Calculated properties

| Crystal | observed | Functional | Cell volume per atom [Å³/atom] |
|---|---|---|---|
| clinopyroxene magnesium metagermanate | volume = 10.88 Å³/atom (293 K, diffraction) | DFT-HSE06 | 10.9 |